Calculated properties

RPBE gives 2H-stannic sulfide (remark: it relaxed far from the starting structure) a ΔHf of -0.34 eV/atom. Measurements on it find a formation enthalpy of -36.7 kcal/mol (berndtite).

r2SCAN+U gives brownmillerite dicalcium ferrite a ΔHf of -2.45 eV/atom. Measurements on Ca2Fe2O5 (Pnma) find a formation enthalpy of -2130.1 kJ/mol (298 K).

PBE0 gives beta-FeB (Pnma) a ΔHf of -0.16 eV/atom. As measured, it has a formation enthalpy of -71.2 kJ/mol (powder, 298 K).

PBE+D3 gives orthoferrite YbFO a ΔHf of -2.23 eV/atom.

BEEF-vdW predicts that Rb(H2SeO3)(HSeO3) (P212121) has a ΔHf of -1.02 eV/atom.

DFT-HSE06 gives calcium metaniobate (CaNb2O6) (Pbcn) a ΔHf of -2.97 eV/atom. Experimentally, it has a formation enthalpy of -2675.2 kJ/mol, or -3.0807 eV/atom (298 K).

HSEsol predicts that tungsten(IV) chloride (WCl4) (C2/m) has a ΔHf of -0.94 eV/atom. Measurements on it find a formation enthalpy of -443 kJ/mol (298 K).

LAK predicts that B3 beryllium monosulfide has a ΔHf of -1.19 eV/atom. Experiment gives BeS (F-43m) a formation enthalpy of -233 kJ/mol, or -1.21 eV/atom (298 K, thermochemical tables).

BEEF-vdW predicts that Ni2NbAl (Fm-3m) has a ΔHf of -0.44 eV/atom.

r2SCANh predicts that Cs2CuNbSe4 (Fddd) has a ΔHf of -1.21 eV/atom.

vdW-DF-cx gives α-cobaltous iodide (P-3m1) a ΔHf of -0.01 eV/atom. When it is measured, the formation enthalpy is -88.7 kJ/mol (298 K).

revPBE+D3 predicts that 1T-hafnium(IV) telluride has a ΔHf of -0.82 eV/atom.

DFT-PBEsol predicts that ferrous orthotitanate (Fe2TiO4) (Imma) has a ΔHf of -1.87 eV/atom. Measurements on Fe2TiO4 (ulvöspinel, Fd-3m) find a formation enthalpy of -1493.8 kJ/mol, or -2.2117 eV/atom (298.15 K).

DFT (LDA) predicts that kyawthuite (BiSbO4) (C2/c) has a ΔHf of -1.67 eV/atom.

BLYP gives nine-layer rhombohedral barium ruthenium trioxide a ΔHf of -1.90 eV/atom.

r2SCAN0 gives Ca10Ge16B6O51 (Pba2) a ΔHf of -2.47 eV/atom.

r2SCAN+D3 gives europium diselenide (EuSe2) (I4/mcm) a ΔHf of -1.60 eV/atom.

revPBE predicts that bismuth manganese trioxide (BiMnO3) (C2/c) has a ΔHf of -1.27 eV/atom.

optB88-vdW predicts that Nb3Se5Cl7 (P21/m) has a ΔHf of -1.16 eV/atom.

PBE+U predicts that hexagonal holmium manganite (P63cm) has a ΔHf of -2.98 eV/atom.

DFT (LDA) predicts that rock-salt tantalum(IV) carbide (Fm-3m) has a ΔHf of -0.69 eV/atom. In experiments on it, the formation enthalpy is -144.8 kJ/mol, or -0.7504 eV/atom (face-centred cubic).

LAK gives iron monoxide (FeO) (Fm-3m) a ΔHf of -1.33 eV/atom. Experiment gives it a formation enthalpy of -272 kJ/mol, or -1.4098 eV/atom (wustite, 298 K).

r2SCAN+D3 gives Ba3Er2P4S16 (Pbcn) a ΔHf of -1.40 eV/atom.

RPBE predicts that orthorhombic barium dibromide has a ΔHf of -2.20 eV/atom. Experiment gives it a formation enthalpy of -757.3 kJ/mol (298 K).

MS2 predicts that cubic perovskite caesium calcium chloride (Pm-3m) has a ΔHf of -2.46 eV/atom.

DFT-PBEsol predicts that monoclinic NaSbS2 (C2/c) has a ΔHf of -0.69 eV/atom.

B3LYP gives magnesium ditantalate (MgTa2O6) (P42/mnm) a ΔHf of -3.18 eV/atom.

SCAN gives CsSc(SeO3)2 (Pnma) a ΔHf of -1.94 eV/atom.

BEEF-vdW gives Ba2ZnV2O8 (P21/c) a ΔHf of -2.66 eV/atom.

DFT-HSE06 predicts that Sr2YbNbO6 (P21/c) has a ΔHf of -3.13 eV/atom.

revPBE+D3 gives chalcopyrite zinc tin diarsenide a ΔHf of -0.07 eV/atom. Experiment gives ZnSnAs2 (I-42d) a formation enthalpy of -58.6 kJ/mol.

SCAN predicts that B2 ScAg has a ΔHf of -0.36 eV/atom. When it is measured, the formation enthalpy is -52.5 kJ/mol.